Simulation summary

GGA-PBEsol gives KH (space group Fm-3m) a polycrystalline P-wave velocity of 4.423 km/s, an aggregate shear-wave velocity VS of 2.711 km/s and a Debye temperature from elastic constants of 317.9 K.
r²SCAN predicts that zinc-blende SiGe (space group F-43m) has a polycrystalline P-wave velocity of 6.595 km/s, an aggregate shear-wave velocity VS of 4.049 km/s and a Debye temperature from elastic constants of 480.0 K.
GGA-PBEsol gives InGaTe5 (space group I-4) a polycrystalline P-wave velocity of 2.665 km/s, an aggregate shear-wave velocity VS of 1.664 km/s and a Debye temperature from elastic constants of 172.5 K.
PET-OMat-S (machine-learned potential) gives InGaAl2Sb3As (space group Pm) a polycrystalline P-wave velocity of 4.206 km/s, an aggregate shear-wave velocity VS of 2.382 km/s and a Debye temperature from elastic constants of 253.8 K.
PET-OMAD-S (machine-learned potential) gives rock-salt TaC a polycrystalline P-wave velocity of 5.934 km/s, an aggregate shear-wave velocity VS of 3.267 km/s and a Debye temperature from elastic constants of 488.4 K. In experiments on it, the Debye temperature is 572 K (NaCl type, from elastic constants).
revPBE predicts that Si has a polycrystalline P-wave velocity of 8.663 km/s, an aggregate shear-wave velocity VS of 5.253 km/s and a Debye temperature from elastic constants of 628.6 K. When Si (Fd-3m) is measured, the longitudinal speed of sound is 9.04 km/s, the transverse speed of sound is 5420 m/s (average value) and the Debye temperature is 645 K (compiled low-temperature limit).
GGA-PBEsol predicts that SnGeSi2O8 (space group Pm) has a polycrystalline P-wave velocity of 8.828 km/s, an aggregate shear-wave velocity VS of 5.050 km/s and a Debye temperature from elastic constants of 794.9 K.
GGA-PBE gives CoCu (space group P4/mmm) a polycrystalline P-wave velocity of 5.158 km/s, an aggregate shear-wave velocity VS of 2.434 km/s and a Debye temperature from elastic constants of 361.5 K.
GGA-PBE gives YGaO3 (space group R3c) a polycrystalline P-wave velocity of 6.044 km/s, an aggregate shear-wave velocity VS of 3.287 km/s and a Debye temperature from elastic constants of 480.5 K.
GFN1-xTB (tight binding) predicts that Si4Ge3C (space group P-43m) has a polycrystalline P-wave velocity of 6.652 km/s, an aggregate shear-wave velocity VS of 3.564 km/s and a Debye temperature from elastic constants of 440.4 K.
PET-OMAD-S (machine-learned potential) predicts that Ga2Al2SbAs3 (space group Pm) has a polycrystalline P-wave velocity of 4.816 km/s, an aggregate shear-wave velocity VS of 2.730 km/s and a Debye temperature from elastic constants of 312.4 K.
SevenNet-0 (machine-learned potential) gives galena (PbS) a polycrystalline P-wave velocity of 3.304 km/s, an aggregate shear-wave velocity VS of 1.764 km/s and a Debye temperature from elastic constants of 195.2 K. When it is measured, the longitudinal speed of sound is 3460 m/s (NaCl type), the transverse speed of sound is 1910 m/s, or 1.91 km/s (NaCl type) and the Debye temperature is 229 K (from elastic constants).
PET-OMAD-S (machine-learned potential) predicts that Al2Ga2PSb3 (space group Amm2) has a polycrystalline P-wave velocity of 4.509 km/s, an aggregate shear-wave velocity VS of 2.490 km/s and a Debye temperature from elastic constants of 277.1 K.
PET-OMat-S (machine-learned potential) gives Ni a polycrystalline P-wave velocity of 6.045 km/s, an aggregate shear-wave velocity VS of 3.207 km/s and a Debye temperature from elastic constants of 483.2 K. In the lab, it shows a longitudinal speed of sound of 6040 m/s, or 6.04 km/s (298 K), a transverse speed of sound of 3080 m/s (fcc) and a Debye temperature of 375 K (fcc, mean value).
GGA-PBE predicts that Al6P2As3Sb (space group Cm) has a polycrystalline P-wave velocity of 5.960 km/s, an aggregate shear-wave velocity VS of 3.385 km/s and a Debye temperature from elastic constants of 390.9 K.
MACE-MPA-0 (machine-learned potential) gives rock-salt AlN a polycrystalline P-wave velocity of 11.52 km/s, an aggregate shear-wave velocity VS of 7.357 km/s and a Debye temperature from elastic constants of 1190 K. Experimentally, AlN (P63mc) has a transverse speed of sound of 6280 m/s (ceramic). Experimentally, AlN (wurtzite, P63mc) has a longitudinal speed of sound of 11354 m/s and a Debye temperature of 1150 K.
GGA-PBE gives Zn6SeSTe4 (space group C222) a polycrystalline P-wave velocity of 3.921 km/s, an aggregate shear-wave velocity VS of 2.143 km/s and a Debye temperature from elastic constants of 237.8 K.
SevenNet-l3i5 (machine-learned potential) gives In2Ga4PSb4As (space group Pm) a polycrystalline P-wave velocity of 3.599 km/s, an aggregate shear-wave velocity VS of 1.947 km/s and a Debye temperature from elastic constants of 210.4 K.
GFN1-xTB (tight binding) predicts that AgBr (space group F-43m) has a polycrystalline P-wave velocity of 3.022 km/s, an aggregate shear-wave velocity VS of 1.066 km/s and a Debye temperature from elastic constants of 114.0 K. Measurements on AgBr (Fm-3m) find a longitudinal speed of sound of 2.9 km/s and a Debye temperature of 144 K (298 K, calorimetric, fitted to room-temperature data).
PET-OMat-S (machine-learned potential) predicts that SnGeSi14 (space group Cm) has a polycrystalline P-wave velocity of 7.323 km/s, an aggregate shear-wave velocity VS of 4.380 km/s and a Debye temperature from elastic constants of 519.9 K.
MACE-MPA-0 (machine-learned potential) predicts that In2B2As3P (space group Fmm2) (remark: doubtful: it relaxed to a cell whose proportions differ from the given one's by over 8%) has a polycrystalline P-wave velocity of 4.276 km/s, an aggregate shear-wave velocity VS of 2.016 km/s and a Debye temperature from elastic constants of 248.2 K.
PET-OMAD-S (machine-learned potential) gives Ge9Sn2Si (space group Cm) a polycrystalline P-wave velocity of 4.444 km/s, an aggregate shear-wave velocity VS of 2.519 km/s and a Debye temperature from elastic constants of 287.8 K.
PET-OMat-S (machine-learned potential) gives AlInGa6Sb8 (space group F-43m) a polycrystalline P-wave velocity of 3.845 km/s, an aggregate shear-wave velocity VS of 2.264 km/s and a Debye temperature from elastic constants of 238.1 K.
r²SCAN predicts that Mg8Si3Ge (space group Pm-3m) has a polycrystalline P-wave velocity of 7.408 km/s, an aggregate shear-wave velocity VS of 4.709 km/s and a Debye temperature from elastic constants of 556.9 K.
PET-OMAD-S (machine-learned potential) gives zinc-blende InP (space group F-43m) a polycrystalline P-wave velocity of 4.710 km/s, an aggregate shear-wave velocity VS of 2.578 km/s and a Debye temperature from elastic constants of 291.0 K. Experimentally, InP (F-43m) has a longitudinal speed of sound of 5.13 km/s, a transverse speed of sound of 3.1 km/s (zincblende, 300 K) and a Debye temperature of 424 K (sphalerite, 200 K, calorimetric, from heat capacity at the stated temperature).
GGA-PBEsol gives ThSc3As4 (space group Pm-3m) a polycrystalline P-wave velocity of 5.159 km/s, an aggregate shear-wave velocity VS of 2.947 km/s and a Debye temperature from elastic constants of 347.0 K.
PET-MAD-S 1.6 (machine-learned potential) predicts that InAl2Ga3N6 (space group Pm) has a polycrystalline P-wave velocity of 7.745 km/s, an aggregate shear-wave velocity VS of 4.381 km/s and a Debye temperature from elastic constants of 639.3 K.
PET-OMAD-S (machine-learned potential) predicts that In3GaAlSb5 (space group Pm) has a polycrystalline P-wave velocity of 3.762 km/s, an aggregate shear-wave velocity VS of 2.060 km/s and a Debye temperature from elastic constants of 215.0 K.
GGA-PBEsol gives SnGe2N4 (space group P21/m) a polycrystalline P-wave velocity of 6.491 km/s, an aggregate shear-wave velocity VS of 3.140 km/s and a Debye temperature from elastic constants of 438.7 K.
PET-OMAD-S (machine-learned potential) gives In3AlGa2P5As (space group P1) a polycrystalline P-wave velocity of 5.075 km/s, an aggregate shear-wave velocity VS of 2.765 km/s and a Debye temperature from elastic constants of 322.4 K.
PET-OMat-S (machine-learned potential) gives Ga3AlInAsSb4 (space group Cm) a polycrystalline P-wave velocity of 3.967 km/s, an aggregate shear-wave velocity VS of 2.274 km/s and a Debye temperature from elastic constants of 242.6 K.
GGA-PBEsol gives Ca3AsBr3 (space group Pm-3m) a polycrystalline P-wave velocity of 4.433 km/s, an aggregate shear-wave velocity VS of 2.612 km/s and a Debye temperature from elastic constants of 281.5 K.